Calculated properties

crystal; symmetry; system; experimental value; theory; remark; result
VCoSi; #216; -; -; r2SCAN0; doubtful: the run may have ended in a false, metastable or unconverged electronic or spin state; calculated smallest valence-to-conduction band gap at the same k-point 2.984 eV
K2BaSi4; #46; -; -; r2SCAN+D4; -; hole conductivity effective mass (directional harmonic mean) 1.113 m_e
ordered Ge0.1Si0.9; #82; -; -; Tersoff (force field); -; "C44 69.10 GPa; Hill-averaged Poisson ratio 0.267; empirically estimated Vickers hardness 7.960 GPa; polycrystalline longitudinal sound velocity 7.885 km/s; polycrystalline shear wave velocity 4.447 km/s; elastic Debye temperature θD 540.2 K"
PbSi5C6; #156; -; -; r2SCAN; -; calculated smallest valence-to-conduction band gap at the same k-point 1.225 eV
Cu; -; uniaxial [110] strain of +0.8%; -; LDA; -; "density of electronic states g(E) within roughly 0.2 eV on either side of the Fermi level 0.299 states/eV per atom; average electron speed at the Fermi level 10.86 10⁵ m/s"
W3TeO12; #8; under 5 GPa; -; HSE06@PBE; -; calculated electronic band gap 2.93 eV
ordered Hf0.5Zr0.5S2; #164; uniaxial [1-100] strain of -3%; -; PBE+D3(BJ); -; average transverse strain 0.541 %
NbH; #139; -; -; r2SCAN; without LO-TO splitting; ω_max(Γ) 1699 cm-1
Sr2SnMnO6; #123; -; -; PBE; not the ground state; "ρ_calc 5.827 g/cc; ⟨dNN⟩ 2.105 Å; lattice parameter a 3.993 Å; lattice constant c 7.953 Å; mean distance between the tin site and the 6 closest atoms 2.032 Å"
hcp Mg; P63/mmc; +1% biaxial strain in the (0001) plane; -; PBE; -; "density of electronic states g(E) within roughly 0.2 eV on either side of the Fermi level 0.411 states/eV per atom; average electron speed at the Fermi level 10.24 10⁵ m/s; total energy per atom referenced to zero strain 0.868 meV atom⁻¹; average in-plane stress (σxx + σyy)/2 (tensile > 0) 0.698 GPa"
InB3N2P2; #25; -; -; MACE-MPA-0+D3(BJ) (machine-learned potential); doubtful: it relaxed to a cell whose proportions differ from the given one's by over 8%; formation energy from the elements 0.17 eV/atom
LiLaV2O7; #119; uniaxial [110] strain of +2%; -; PET-OMat-S (machine-learned potential); -; mean atomic volume 12.3 A^3/atom
WSnSe4; #187; -; -; PBE+D3(BJ); -; formation energy from the elements -0.22 eV/atom
zinc blende ZnS; #216; (111) biaxial strain, ε∥ = +1%, ε⊥ = 0; unstrained ZnS (zinc blende, F-43m): band gap 3.68 eV (direct, bulk); PBE0@PBE; -; calculated smallest valence-to-conduction band gap at the same k-point 3.928 eV
CsCl-type KBr; -; -; KBr (rock salt, Fm-3m): band gap 7.4 eV (mostly low-temperature values); HSE06; -; calculated electronic band gap 5.07 eV
HgIn; #166; biaxially strained by -2.4% in the (0001) plane; unstrained HgIn (R-3m): a = 3.572, c = 13.168 Å (diffraction); r2SCAN; doubtful: the k-mesh, or the interpolation on it, may be too coarse; "lattice parameter a 3.600 Å; lattice constant c 13.31 Å; ρ_calc 10.52 g/cc; ⟨dNN⟩ 3.040 Å; minimum first-shell distance around Hg 3.040 Å; longest Hg bond length in the first coordination shell 3.040 Å"
Zr4C3N; #221; -; -; r2SCAN; -; density of electronic states g(E) within roughly 0.2 eV on either side of the Fermi level 0.186 states/eV per atom
ZrSi5C5Sn; #156; -; -; MACE-MPA-0 (machine-learned potential); -; formation energy from the elements 0.10 eV/atom
ordered GeS0.5Se0.5; #31; biaxially strained by +1.2% in the (010) plane; -; TASK; -; effective mass of electrons 0.30 m_e
IrRhAl2; #123; -; -; PET-OMat-S (machine-learned potential); without LO-TO splitting; ω_max(Γ) 407 cm-1
ordered Cd0.8Hg0.2S; #8; -; -; SCAN; doubtful: it includes the strain energy of another functional's geometry; formation energy from the elements -0.65 eV/atom
CrTiCN; #8; -; -; HSE06; -; largest on-site spin moment 2.536 Bohr magnetons
cubic perovskite SrSnO3; -; under 3 GPa; SrSnO3 (Pnma) at ambient pressure: volume 13.13 Å³/atom (diffraction); PET-OMAD-S+D3(BJ) (machine-learned potential); -; mean atomic volume 12.9 A^3/atom
TiGe; #194; -; -; PET-MAD-S 1.6 (machine-learned potential); -; mean atomic volume 21.8 A^3/atom
Ba2TaRuO6; #123; -; -; optB88-vdW; -; mean atomic volume 13.7 A^3/atom
ordered SrHf0.5Ti0.5O3; #38; space group Cm before optimization; -; PBEsol; -; formation energy from the elements -3.30 eV/atom
TaPtNi2Si4; #6; -; -; PET-OMat-S (machine-learned potential); -; lowest optical-branch frequency at the BZ center (negative for an imaginary mode) 82.07 cm-1
VTaO4; #109; -; -; LAK; -; largest on-site spin moment 1.840 Bohr magnetons
HfWO5; #107; -; -; PBEsol; -; effective mass of electrons 0.44 m_e
Mn3Co6Ga2Ge; #164; -; -; MACE-MPA-0 (machine-learned potential); without LO-TO splitting; ω_max(Γ) 250 cm-1
Li2TiWO6; #146; -; -; PBEsol; doubtful; effective mass of electrons 1.39 m_e
BiTe; #166; biaxially strained by -0.5% in the (0001) plane; -; vdW-DF-cx; -; "density of electronic states g(E) within roughly 0.2 eV on either side of the Fermi level 0.635 states/eV per atom; total energy per atom referenced to zero strain 0.247 meV atom⁻¹; average in-plane stress (σxx + σyy)/2 (tensile > 0) -0.245 GPa"